{"compound": "α-GaN", "measured": "band gap 3.44 eV (hexagonal, 298 K)", "method": "DFT (PBE)", "computed band gap Eg [eV]": 1.98}
{"compound": "Sn3Si", "space_group": "P3m1", "system": "(11-20) surface, 8.8 Å film, hydrogen-capped", "method": "DFT (PBE)", "computed band gap Eg [eV]": 1.05}
{"compound": "ordered ZnSi₀.₅Ge₀.₅As₂", "space_group": "I4̄", "method": "PBE0", "computed band gap Eg [eV]": 1.73}
{"compound": "Sn4S3Se5", "space_group": "Pm", "method": "r2SCAN+D3(BJ)", "computed band gap Eg [eV]": 0.82}
{"compound": "ordered GaP₀.₅As₀.₅", "space_group": "P3m1", "system": "(112̄0) surface, 5.9 Å film", "measured": "bulk GaP0.5As0.5 (alloy, F-43m): band gap 2.0 eV (300 K)", "method": "HSE06@PBE", "computed band gap Eg [eV]": 1.53}
{"compound": "GaAlS3", "space_group": "C2/m", "system": "(100) surface, 7.6 Å film", "method": "DFT (PBE)", "computed band gap Eg [eV]": 1.31}
{"compound": "fluorite CaF₂", "system": "(3 1 1) surface, 9.7 Å film", "measured": "bulk CaF2 (Fm-3m): band gap 11.8 eV (indirect)", "method": "DFT-LDA", "computed band gap Eg [eV]": 5.98}
{"compound": "WSeTe", "space_group": "P6₃mc", "system": "nanosheet, 2 layers", "method": "HSE03", "remark": "doubtful: the step to a band edge, which was taken from another method's bands, may not hold here", "computed band gap Eg [eV]": 0.99}